First-principles data

Compound, Space group, System, lab value, Theory, Remark, Maximum local spin moment [μ_B]
Ba2LaRuO6, P-1, -, "ordered moment = 1.96 μB (powder, for Ru, neutron diffraction)", r²SCAN+D3(BJ)-ATM, not the ground state, 1.819
PbMn2I6, C2/m, -, -, r²SCAN+rVV10, -, 4.646
Ba3ZrFe2O9, P-3m1, -, -, HSE06, -, 3.717
NiTaO4 (100), I4_1md, d_slab = 9.8 Å, -, SOGGA, -, 0.794
InMnVF6 (11-20), P312, d_slab = 8.2 Å, -, r²SCAN+rVV10, -, 4.441
Cs2LiMnO4, Cmc21, -, -, r²SCAN+rVV10, -, 1.531
CePd2Al3, P6/mmm, "Si substituting for Al (Si_{Al}), dopant: Si, 5.56%", -, PBEsol, -, 0.334
Cs4RhO4, C2/m, -, -, BLYP, -, 1.532